## Cd<sub>2</sub>ZnSe<sub>3</sub> (#157)
TASK results
calculated widest DOS gap near the Fermi level E<sub>F</sub>: 2.148 eV
calculated highest occupied to lowest unoccupied eigenvalue gap: 2.148 eV
experiment: Cd2ZnSe3 (alloy, P63mc): band gap 1.99 eV (295 K, photoluminescence)

## Ca<sub>2</sub>RhPdN (#123), C<sub>N</sub>, 1-in-6 replacement
HSE06 results
remark: doubtful: it includes the strain energy of another functional's geometry
substitutional energy: 1.22 eV

## Ta2WMo2 (Fmm2), (010) surface, 4.6 Å film
EAM (force field) results
surface energy: 2.20 J/m^2

## SrGeF6 (Fm-3m)
PBEsol results
bulk modulus B: 54 GPa

## Sc2PbZrO6 (R3), Fe substituting for Sc (site 2 of 2), 1 in 8
PBEsol results
total spin moment per cell: 5 μ_B
largest local spin magnetic moment μ<sub>spin</sub>: 3.855 μ_B

## Ag4Cu (P4/mmm), (110) surface, 8.1 Å film
LDA results
remark: doubtful: it includes the strain energy of another functional's geometry
surface energy: 1.34 J/m^2

## GeSi<sub>13</sub> (#8)
r2SCAN results
lattice parameter along the a axis: 6.682 Å
b-axis lattice constant: 27.02 Å
c lattice constant: 3.859 Å

## Hg<sub>2</sub>MgBe<sub>2</sub>Se<sub>3</sub>Te<sub>2</sub> (#8)
PET-OMat-S (machine-learned potential) results
v<sub>t</sub> (polycrystal): 1.803 km/s
Debye temperature from elastic wave velocities: 202.1 K

## Hf<sub>2</sub>ZrCr<sub>2</sub>N<sub>5</sub> (#166), neutral Hf<sub>Cr</sub>, 40-atom host supercell, chemical potentials taken from the elemental phases
r2SCAN results
formation energy: -2.48 eV

## Ga<sub>6</sub>NP<sub>4</sub>As (#146)
PET-OMAD-S (machine-learned potential) results
shear modulus (VRH average): 48.09 GPa
Hill-averaged Young's modulus: 121.4 GPa
elastic stiffness constant C<sub>11</sub>: 154.3 GPa
elastic stiffness constant C<sub>12</sub>: 60.52 GPa
elastic stiffness constant C<sub>13</sub>: 37.97 GPa
elastic stiffness constant C<sub>33</sub>: 183.5 GPa

## Ca<sub>2</sub>Mg<sub>3</sub>Ir (#194), Zr<sub>Ca</sub>, 1-in-12 replacement
r2SCAN+D3(BJ)-ATM+SOC results
remark: doubtful: it includes the strain energy of another functional's geometry
substitutional energy: 0.21 eV

## (110) MnAuAg surface (#107), film thickness 11.8 Å
r2SCAN+rVV10 results
remark: doubtful
DOS within ~0.2 eV of E<sub>F</sub>: 0.384 states/eV per atom

## CdPbSn<sub>2</sub>Be<sub>2</sub>Se<sub>6</sub> (#6)
PBEsol results
ρ<sub>calc</sub>: 5.708 g cm⁻³
mean distance to the closest neighbouring atom: 2.523 Å
lattice parameter along the a axis: 8.475 Å
b-axis lattice constant: 3.913 Å
c lattice constant: 9.292 Å
conventional-cell β: 97.97 °

## SnSi<sub>2</sub> (#10), Al<sub>Si</sub> (site 2 of 4), 1-in-16 replacement
HSE06 results
remark: doubtful: it includes the strain energy of another functional's geometry
substitutional energy: 0.08 eV

## Sc<sub>4</sub>Ru<sub>3</sub>In (#123), neutral V<sub>In</sub>, 32-atom host supercell, chemical potentials taken from the elemental phases
SevenNet-l3i5 (machine-learned potential) results
formation energy: 0.87 eV

## (100) MgLaRhSi<sub>2</sub> surface (#119), film thickness 6.2 Å
r2SCAN+SOC results
electron work function: 3.71 eV

## Y<sub>2</sub>PtSi<sub>3</sub> (#191), Ti<sub>Y</sub> (next to 12 Si), 1-in-8 replacement
HSE06 results
remark: doubtful
substitutional energy: 2.35 eV

## LiAgIn4Se6I2 (P1)
PET-MAD-S 1.6 (machine-learned potential) results
shear modulus (VRH average): 11.57 GPa
Hill-averaged Young's modulus: 29.92 GPa
maximum zone-centre phonon frequency ω<sub>max</sub> of the modelled cell: 333.5 cm^-1
energy of mixing ΔE<sub>mix</sub> (reference states: AgIn<sub>2</sub>Se<sub>3</sub>I and LiIn<sub>2</sub>Se<sub>3</sub>I, both in space group Cm): -0.076 meV/atom
Poisson's ratio (Voigt–Reuss–Hill average): 0.293
longitudinal wave speed c<sub>L</sub> in a polycrystal: 2.810 km/s

## Mo<sub>2</sub>RhCo (#47)
HSE06 results
DOS within ~0.4 eV of E<sub>F</sub>: 0.485 states/eV per atom
shear modulus (VRH average): 145.3 GPa
Hill-averaged Young's modulus: 374.5 GPa
Poisson's ratio (Voigt–Reuss–Hill average): 0.288
longitudinal wave speed c<sub>L</sub> in a polycrystal: 6.683 km/s
v<sub>t</sub> (polycrystal): 3.643 km/s

## (100) Ba<sub>2</sub>HgSb<sub>2</sub> surface (#36), film thickness 4.9 Å
HSEsol results
calculated min. direct gap: 1.600 eV

## FeNi2 (Cmcm)
HISS results
calculated E<sub>gap</sub>: 0.00 eV

## MnFe<sub>2</sub>Si (#225), Cr<sub>Fe</sub>, 1-in-16 replacement
PBEsol results
remark: doubtful
DOS within ~0.4 eV of E<sub>F</sub>: 0.760 states/eV per atom
DOS spin polarization near E<sub>F</sub>: 80.55 %
total spin moment per cell: 22.01 μ_B
largest local spin magnetic moment μ<sub>spin</sub>: 2.405 μ_B

## (100) Np<sub>2</sub>Pt<sub>2</sub>In surface (#127), film thickness 7.6 Å
HSE06 results
remark: not the ground state
DOS within ~0.2 eV of E<sub>F</sub>: 0.455 states/eV per atom
DOS spin polarization near E<sub>F</sub>: 36.17 %
largest local spin magnetic moment μ<sub>spin</sub>: 3.777 μ_B

## (10-10) HfAuAl surface (#189), film thickness 17.5 Å
HSE06 results
DOS within ~0.2 eV of E<sub>F</sub>: 0.371 states/eV per atom